Mg3Cu3As4 [P-43m, No. 215], biaxial ε∥ = +1%, (001) plane | GGA-PBE | volumetric mass density: 4.537 g/cc | avg. NN distance rNN: 2.532 angstrom | shortest Mg nearest-neighbour distance: 2.692 angstrom | maximum first-shell bond length around magnesium: 2.975 angstrom | relative change in the (001) interplanar spacing: -1.200 %
FeCuMn4O8 [F-43m, No. 216] | GGA-PBEsol (remark: not the ground state) | volumetric mass density: 5.755 g/cc | avg. NN distance rNN: 1.925 angstrom | a-axis length: 8.139 angstrom | ⟨dNN⟩ (Fe site, 4-fold coordination): 1.912 angstrom
In5AlSb4As2 [Cm, No. 8] | GGA-PBEsol | volumetric mass density: 5.460 g/cc | avg. NN distance rNN: 2.661 angstrom | a-axis length: 7.727 angstrom | b-axis length: 13.35 angstrom | c lattice constant: 7.732 angstrom | β (conventional cell): 109.3 degrees
AgInS2 [Aem2, No. 39] | r2SCAN meta-GGA | volumetric mass density: 4.810 g/cc | avg. NN distance rNN: 2.460 angstrom | a-axis length: 8.313 angstrom | b-axis length: 8.279 angstrom | c lattice constant: 11.51 angstrom; vs experimental value: AgInS2 (chalcopyrite, I-42d): density 4.97 g/cm³
PbSiSb2 [P3m1] | GGA-PBEsol | volumetric mass density: 6.236 g/cc | avg. NN distance rNN: 2.778 angstrom | a-axis length: 4.675 angstrom | c lattice constant: 6.737 angstrom | ⟨dNN⟩ (Sb site, 8-fold coordination): 3.246 angstrom
Cu2CdMnCl6 [R3, No. 146] | GGA-PBEsol | volumetric mass density: 3.833 g/cc | avg. NN distance rNN: 2.292 angstrom | a-axis length: 6.426 angstrom | average first-shell bond length around the Cu site: 2.557 angstrom
Sr3HfSn2S9 [Cmmm, No. 65] | r2SCAN meta-GGA | volumetric mass density: 4.320 g/cc | avg. NN distance rNN: 2.631 angstrom | a-axis length: 7.006 angstrom | b-axis length: 21.48 angstrom | c lattice constant: 4.942 angstrom | average first-shell bond length around the Sr site: 3.414 angstrom
As2AlN3 [R3, No. 146] | GGA-PBEsol | volumetric mass density: 4.625 g/cc | avg. NN distance rNN: 1.902 angstrom | a-axis length: 6.185 angstrom | c lattice constant: 14.23 angstrom | ⟨dNN⟩ (As site, 4-fold coordination): 2.160 angstrom
Hf2ZrTaO8 [Pmm2, No. 25] | GGA-PBEsol | volumetric mass density: 9.720 g/cc | avg. NN distance rNN: 2.069 angstrom | a-axis length: 3.564 angstrom | b-axis length: 3.567 angstrom | c lattice constant: 10.18 angstrom | ⟨dNN⟩ (Ta site, 4-fold coordination): 2.048 angstrom
W2Se3Te [Pmn21] | PBE+D3(BJ) | volumetric mass density: 9.625 g/cc | avg. NN distance rNN: 2.568 angstrom | a-axis length: 3.333 angstrom | b-axis length: 13.16 angstrom | c lattice constant: 5.760 angstrom | ⟨dNN⟩ (W site, 6-fold coordination): 2.584 angstrom
Rb2VNbO6 [Fm-3m, No. 225] | r2SCAN meta-GGA | volumetric mass density: 5.541 g/cc | avg. NN distance rNN: 2.107 angstrom | a-axis length: 7.897 angstrom | ⟨dNN⟩ (V site, 6-fold coordination): 1.923 angstrom
ordered NaTa0.5Nb0.5O3 [P4/mmm, No. 123] | GGA-PBEsol | volumetric mass density: 5.620 g/cc | avg. NN distance rNN: 2.132 angstrom | a-axis length: 3.946 angstrom | c lattice constant: 7.892 angstrom | ⟨dNN⟩ (Na site, 12-fold coordination): 2.790 angstrom
ScFeO3 [R3m, No. 160] | GGA-PBEsol | volumetric mass density: 4.634 g/cc | avg. NN distance rNN: 1.898 angstrom | a-axis length: 5.174 angstrom | c lattice constant: 6.900 angstrom | ⟨dNN⟩ (Sc site, 3-fold coordination): 2.058 angstrom
Ta3Mo4 [C2/m, No. 12] | r2SCAN meta-GGA | volumetric mass density: 13.26 g/cc | avg. NN distance rNN: 2.744 angstrom | a-axis length: 10.24 angstrom | b-axis length: 3.205 angstrom | c lattice constant: 7.132 angstrom | β (conventional cell): 97.58 degrees
beta-Sn3N4 [P63/m, No. 176] | GGA-PBE | volumetric mass density: 5.699 g/cc | avg. NN distance rNN: 2.052 angstrom | a-axis length: 8.940 angstrom | c lattice constant: 3.470 angstrom | minimum nearest-neighbour distance for Sn: 2.048 angstrom; vs experimental value: Sn3N4 (γ, spinel, Fd-3m): density 7.42 g/cm³
vacancy-ordered double perovskite Cs2PtBr6 | GGA-PBEsol | volumetric mass density: 5.220 g/cc | avg. NN distance rNN: 2.761 angstrom | a-axis length: 10.62 angstrom | average first-shell bond length around the Br site: 2.476 angstrom; vs experimental value: a = 10.67 Å (powder)
BaCd2P2 [P-3m1, No. 164] | GGA-PBEsol | volumetric mass density: 5.689 g/cc | avg. NN distance rNN: 2.756 angstrom | a-axis length: 4.374 angstrom | c lattice constant: 7.470 angstrom | ⟨dNN⟩ (P site, 4-fold coordination): 2.667 angstrom; vs experimental value: a = 4.402 Å (powder, Guinier X-ray diffraction)
Ni8CO [P4/mmm, No. 123], (110)-layered antiferromagnetic order | GGA-PBEsol | volumetric mass density: 8.176 g/cc | avg. NN distance rNN: 1.979 angstrom
ordered Cd0.2Zn0.8Te [I-4m2, No. 119] | GGA-PBEsol | volumetric mass density: 5.769 g/cc | avg. NN distance rNN: 2.650 angstrom | a-axis length: 4.344 angstrom | c lattice constant: 30.87 angstrom | ⟨dNN⟩ (Te site, 4-fold coordination): 2.666 angstrom
NaNbO3 [R3m, No. 160] | GGA-PBE | volumetric mass density: 4.264 g/cc | avg. NN distance rNN: 2.026 angstrom | a-axis length: 5.632 angstrom | c lattice constant: 6.969 angstrom | ⟨dNN⟩ (Na site, 12-fold coordination): 2.839 angstrom; vs experimental value: NaNbO3 (orthorhombic, Pbcm): density 4.55 g/cm³
PtCu3 [R-3m, No. 166] | GGA-PBEsol | volumetric mass density: 12.76 g/cc | avg. NN distance rNN: 2.535 angstrom | a-axis length: 2.644 angstrom | c lattice constant: 24.87 angstrom | ⟨dNN⟩ (Cu site, 12-fold coordination): 2.597 angstrom
AgCu5Sn6 [P-3m1, No. 164] | r2SCAN meta-GGA | volumetric mass density: 8.127 g/cc | avg. NN distance rNN: 2.617 angstrom | a-axis length: 4.172 angstrom | c lattice constant: 15.42 angstrom | ⟨dNN⟩ (Ag site, 8-fold coordination): 2.821 angstrom
WO3 [P-421m], at 8 GPa | r2SCAN meta-GGA | volumetric mass density: 7.146 g/cc | avg. NN distance rNN: 1.793 angstrom | minimum nearest-neighbour distance for W: 1.773 angstrom; vs experimental value: WO3 (P21/c) at ambient pressure: density 7.16 g/cm³ (specific gravity)
LaScY2O6 [P3m1, No. 156] | GGA-PBE | volumetric mass density: 5.492 g/cc | avg. NN distance rNN: 2.267 angstrom | a-axis length: 3.691 angstrom | c lattice constant: 11.73 angstrom | ⟨dNN⟩ (Sc site, 4-fold coordination): 2.157 angstrom